Co2ZnB2 (space group Cmmm) by r2SCAN+rVV10 → mass per unit volume 7.62 g/cm³, cohesive energy per atom 5.01 eV per atom, DOS(E_F) 0.381 per eV per atom
HgC4F6 (space group P-1) by r2SCAN+D4 → E_form -0.87 eV per atom
NaPH2S4 (space group Fdd2) by DD-r2SCANH → DD-r²SCANH E_g(min. direct) − E_g(fundamental) 0.12 eV
CaTaO3(OH) (space group P21) by PBEsol → mass per unit volume 6.01 g/cm³
CaY3Pd4 (space group Im-3m) by PBEsol → volume 20.7 A^3/atom
LiSbSe2 (space group Cm) by r2SCAN+rVV10 → E_form -0.71 eV per atom
LuB2C2 (space group P4/mbm) by r2SCAN+rVV10 → mass per unit volume 7.63 g/cm³, ΔE vs. competing phases 27 meV atom⁻¹, cohesive energy per atom 7.03 eV per atom, DOS(E_F) 0.15 per eV per atom
KNa2AuO2 (space group Pnnm) by r2SCAN → total magnetic moment per atom 0.00 μB/atom
BaPtSi (space group P213) by r2SCAN → transport spin polarisation P_t (negative for minority spin) 0.0 %, min. plasma freq. over all directions 2.48 eV, max. eigenvalue of the ω_p tensor 2.48 eV, ρλ figure of merit 42.7 10⁻¹⁶ Ω m², ρ_0λ along the optimal transport axis 42.7 10⁻¹⁶ Ω m², ρ × λ (worst-case axis) 42.7 10⁻¹⁶ Ω m²
ThBiPo (space group I4/mmm) by PBEsol → room-temperature resistivity 33.0 μΩ·cm
SnSbTe2Cl (space group R3m) by an independent-particle absorption spectrum (r2SCAN+rVV10, shifted to HSE06's gap) → maximum theoretical power conversion efficiency (PCE) of a solar absorber layer 100 nm thick 30.0 %, Δn at 589 nm 1.149, optical constant n at 589 nm 5.59, calculated absorption onset offset E_onset − E_g 0.02 eV
Y4Pt3Si (space group Pmn21) by r2SCAN, from the Fermi surface → mean plasma energy ħω_p 1.47 eV
Na2LiAuTe2 (space group C2/c) by r2SCAN+rVV10 → mass per unit volume 4.97 g/cm³, ΔE vs. competing phases 33 meV atom⁻¹, cohesive energy per atom 2.96 eV per atom
CsAu (space group P-62m) by r2SCAN+rVV10 → mass per unit volume 6.86 g/cm³, cohesive energy per atom 2.52 eV per atom [lab value: CsAu (CsCl type, Pm-3m): density 7.065 g/cm³]
NbSiSb (space group P4/nmm), element: Sb by PBEsol, harmonic → DFT-PBEsol per-axis ⟨u²⟩^(1/2) of Sb at T = 298 K 0.061 Å
Zr6OsPb2 (space group P-62m) by r2SCAN → volume 22.6 A^3/atom
Y3Ag2Al7 (space group R-3m) by linear response in PBEsol → electron-phonon coupling constant 0.24
ScSn3 (space group Cmcm), wavelength: 633, thickness: 10 by PBEsol, from the optical spectrum → free-carrier plasma frequency ω_p 4.68 eV
RhTe (space group Fm-3m) by r2SCAN → width of the photon-energy range with indefinite permittivity 0.00 eV, C* value in CIELAB colour space 5, L* 85, colour coordinate a* -1, b* 5, minimum principal-axis plasma energy ħω_p,min 8.19 eV
C49-titanium disilicide by PBEsol → ρ_ph(300 K) along the most conductive axis 12.17 μΩ·cm, ratio of the largest to the smallest principal resistivity 2.75, phonon-limited electrical resistivity at 77 K from the Ziman formula 0.94 μΩ·cm, relative temperature coefficient of the electron-phonon resistivity, d(ln ρ)/dT, at 300 K 0.44 % per K, Drude relaxation time at 300 K 27.1 fs, DFT-PBEsol intraband plasma frequency 3.41 eV [lab value: TiSi2 (Fddd): plasma energy 4.2 eV (Drude fit to optical constants)]
filled skutterudite SrOs4Sb12 by PBEsol, at 300 K with vibrations → atomic volume at 300 K with phonon contributions (PBEsol) 24.05 A^3/atom
KAuPo2 (space group P4/mbm) by r2SCAN+rVV10 → total magnetic moment per atom 0.00 μB/atom
BaSi2B2O8 (space group P321) by r2SCAN (remark: without LO-TO splitting) → highest phonon wavenumber at q = 0 (without LO–TO splitting) 1299 cm-1
KBa2NbS4F2 (space group P-1) by r2SCAN+rVV10 → volume 27.1 A^3/atom